| Compound | Symmetry | System | Functional | Remark | Work function [eV] | experimental value |
|---|---|---|---|---|---|---|
| LuAlSi | No. 63 | (100) facet, 7.9 Å thick layer | PBEsol | - | 3.8 | - |
| TaAu5 | C2/m | (110) surface, 11.1 Å film | r2SCAN+D3(BJ)-ATM | - | 5.0 | - |
| Pd₂Au₆Al | No. 12 | (100) facet, 7.0 Å thick layer | r2SCAN+SOC | - | 5.0 | - |
| InNiO₃ | No. 62 | (001) facet, 10.2 Å thick layer | r2SCAN | - | 6.0 | - |
| Au₅Ag₄Ge | No. 123 | (101) facet, 5.7 Å thick layer | HSE06 | doubtful | 4.6 | - |
| PbTe | - | (11-20)-oriented slab, with a thickness of about 11 Å | LDA | - | 4.6 | - |
| WTe2 | Pmn21 | sheet, 2 layers | rev-vdW-DF2 | - | 4.6 | WTe2 (Pmn21): work function 4.9 eV ((001) face, laser ARPES) |
| Rb₂ZnGe | No. 63 | (010) facet, 15.7 Å thick layer | vdW-DF2 | - | 1.9 | - |
| CaZnGe | P63/mmc | (11-20) surface, 6.4 Å film | PBEsol | - | 4.1 | - |
| TiTaAl | No. 194 | (10-10) facet, 11.8 Å thick layer | HSE12 | - | 3.9 | - |
| TiAg₂Al | - | (110)-oriented slab, with a thickness of about 8 Å | WC | - | 4.3 | - |
| Rh₃Al₄ | No. 166 | (0001) facet, 13.4 Å thick layer | SCAN+rVV10 | - | 4.6 | - |
| LaNiGe | No. 129 | (100) facet, 10.5 Å thick layer | BLYP | - | 2.1 | - |
| K₂TcCl₆ | - | (111)-oriented slab, with a thickness of about 11 Å | PBEsol | - | 5.2 | - |
| Hf3RhCo2 | Cmmm | (100) surface, 9.0 Å film | PBEsol | - | 4.0 | - |
| Ta2PdAl3 | P63/mmc | (10-10) surface, 8.9 Å film | HISS | - | 4.3 | - |
| MgZr₂Pt | - | (110)-oriented slab, thickness of about 12 Å, with substitution of the outermost Mg by In | r2SCAN | - | 4.0 | - |
| Hf6AgSb2 | P-62m | (10-10) surface, 6.7 Å film | PBEsol | - | 4.1 | - |
| MnCo₂Ga₈ | No. 65 | (110) facet, 12.8 Å thick layer | PBEsol | - | 4.5 | - |
| VMnAl2 | F-43m | (110) surface, 16.6 Å film | r2SCAN | doubtful | 4.5 | - |
| YPdBi₂ | No. 129 | (100) facet, 4.6 Å thick layer | PBEsol | - | 4.1 | - |
| Heusler NbNi₂Ga | - | (110) facet, 6.3 Å thick layer | r2SCAN | - | 4.4 | - |
| LaBi₂Sb₂ | No. 63 | (001) facet, 9.5 Å thick layer | LDA | - | 4.2 | - |
| Ru₂Si | No. 62 | (010) facet, 6.0 Å thick layer | HSE06 | - | 4.8 | - |